DFT results

Formula, Space group, Case, experiment, Theory, Result
GaS, R-3m, "sheet, 1 layer", -, PBE+D3(BJ), cleaving energy 0.29 J m⁻²
orthorhombic Zr, "Cmcm, No. 63", -, Zr (Im-3m): volume = 23.72 Å³/atom (diffraction), PBE, V/N 23.4 Å³ per atom
rhombohedral BaF6Ge, "R-3m, No. 166", "(11-20) face, d_slab = 3.7 Å", -, HSE06@PBE, EA 2.47 eV
beta-Cu2HgI4, "I-42m, No. 121", "(101) face, d_slab = 16.7 Å", "Cu2HgI4 (I-42m): band gap = 1.96 eV (film, optical measurement)", LDA, theoretical smallest valence-to-conduction band gap at the same k-point 0.774 eV
tetragonal NbO4Ti, "I-4m2, No. 119", "(100) face, d_slab = 5.9 Å", -, PBEsol, D(E) averaged from about 0.2 eV below to about 0.2 eV above EF 0.378 states/eV per atom; degree of spin polarisation around EF 7.55 %; largest local spin magnetic moment μ_spin 0.059 μB
tetragonal Fe2Ge2La, "I4/mmm, No. 139", -, -, PBE, enthalpy of formation -0.44 eV per atom
orthorhombic ordered Sn0.5Si0.5O2, "P21212, No. 18", "(010) face, d_slab = 4.9 Å", -, PBE0@PBE, EA 4.18 eV
monoclinic ordered Sn0.3Ge0.3Si0.4, "Cm, No. 8", "neutral point defect V_Sn (next to 4 Si), simulation box of 30 atoms", -, r²SCAN, theoretical energy separation between the highest filled and lowest empty states 0.000 eV